DFT results

r2SCAN meta-GGA run on Cu₃Pt₆H(301) surface (space group Pmmn, No. 59), slab: large finished: adsorption energy of OH by r2SCAN = 0.29 eV
r2SCAN+rVV10 run on sodium telluride(112̄2) surface (space group P6₃/mmc, No. 194) finished: semilocal ionisation energy = 4.90 eV, semilocal electron affinity = 2.63 eV
r2SCAN meta-GGA run on ScBeZnMgNaSe₅ (space group Pm, No. 6) finished: shear modulus = 20.9 GPa, Young's modulus = 55.4 GPa
HSE06 hybrid DFT run on GaAl2As2P (space group Cmc21) finished: energy of formation = -0.58 eV per atom
r2SCANh run on IrSn₇TiGa₁₅O₄₀ (space group P1, No. 1) finished: energy of formation = -1.95 eV per atom
r2SCAN+rVV10 run on Mo₂HgCaO₈ (space group P1̄, No. 2) finished: density = 6.07 g/cm³, energy above competing phases = 13 meV/atom, cohesive energy = 5.32 eV/atom
HSE06 hybrid DFT run on RbSrAuTe (space group P4/mmm) finished: calculated band gap = 2.26 eV
HSEsol run on TaCu₃TeSeS₂ (space group Cm, No. 8) finished: volume = 22.3 Å³ per atom
r2SCAN+rVV10 run on Li₃Na₃Sb₂(202̄1) surface (space group P3m1, No. 156) finished: surface energy = 0.51 J/m²
r2SCAN0 run on Hf₃HgBa₁₆O₂₄ (space group P1̄, No. 2) finished: net moment = 0.00 μB per atom
r2SCANh run on Ti₁₅AuCa₁₆O₄₈ (space group P1, No. 1) (remark: the magnetic order is undecided) finished: net moment = 0.01 μB per atom
DD-RSH-CAM with spin-orbit coupling run on SrCa2Cd2As2Se2 (space group R-3m) finished: calculated excess of the least direct gap over the band gap by DD-RSH-CAM = 0.01 eV
DFT-LDA run on WSc₇N₉ (space group R3, No. 146) finished: volume = 11.1 Å³ per atom
r2SCAN meta-GGA run on Sc₂Sr₃O₅Cl₂ (space group I4/mmm, No. 139) finished: volume = 16.6 Å³ per atom
r2SCAN meta-GGA run on Sn₃Zr₂Hf₄N₄ (space group P3m1, No. 156) finished: bulk modulus = 161 GPa
HSE06 hybrid DFT run on calcium pyroniobate (space group P2₁, No. 4) finished: calculated band gap = 4.60 eV [observed: Ca2Nb2O7 (phase not stated): band gap 4.3 eV (powder)]
a learned potential, on a structure that the potential relaxed and DFT didn't run on W₂MgBaO₈ (space group P3̄m1, No. 164) finished: volume by a learned potential, on a structure that it relaxed and DFT didn't = 16.70 Å³ per atom, formation energy by a learned potential, on a structure that it relaxed and DFT didn't = -2.686 eV per atom, energy above rivals by a learned potential, on a structure that it relaxed and DFT didn't = 57 meV per atom
r2SCAN+rVV10 run on La₃₂CTe₂₃ (space group I4̄, No. 82), spin-paired calculation finished: energy of formation = -1.48 eV per atom
r2SCAN+rVV10 run on InTlP₂ (space group I4̄2d, No. 122) finished: bulk modulus = 64 GPa
r2SCAN meta-GGA run on ZnAgNaGeO₄ (space group I4̄, No. 82) finished: density = 5.18 g/cm³, energy above competing phases = 14 meV/atom, cohesive energy = 4.10 eV/atom
r2SCAN meta-GGA run on Pt₂TiMg (space group Pmmn, No. 59) finished: net moment = 0.00 μB per atom
HSEsol run on Na₂KGe₃S₆ (space group P1̄, No. 2) finished: calculated band gap = 2.77 eV
HSEsol run on CaBa₂O₂I₂ (space group I4/mmm, No. 139) finished: net moment = 0.00 μB per atom
r2SCAN+rVV10 run on Bi₅InO₁₈N₄F₂(001) surface (space group P2, No. 3), atoms: as cut finished: semilocal ionisation energy = 8.59 eV, semilocal electron affinity = 5.66 eV
r2SCAN meta-GGA run on Sr2TaN3 (space group C2/c) finished: volume = 17.8 Å³ per atom [observed: volume 17.68 Å³/atom (diffraction)]
r2SCAN+U run on TiHf₂O₆(301) surface (space group C2/c, No. 15) finished: surface energy = 1.31 J/m²
RPBE run on Ni₁₉Ta₄Ti₃Te₂(001) surface (space group P4̄m2, No. 115) finished: adsorption energy of H by RPBE = -0.17 eV, adsorption energy of S by RPBE = 1.62 eV, adsorption energy of H less that of S by RPBE = -1.79 eV
r2SCAN meta-GGA run on Ti4Mo2CoAl (space group R-3m) finished: calculated band gap = 0.00 eV
HSE06 hybrid DFT run on Al₂SeS (space group R3m, No. 160) finished: calculated band gap = 2.24 eV
r2SCAN+rVV10 run on Bi₂AlHf₄N₂(0001) surface (space group P6₃/mmc, No. 194) finished: work function = 3.72 eV
r2SCAN meta-GGA run on Al₇Ni₂Mn₇ (space group P4/mmm, No. 123) finished: calculated band gap = 0.00 eV
r2SCAN+rVV10 run on lead selenide(010) surface (space group Cmcm, No. 63) finished: surface energy = 0.25 J/m²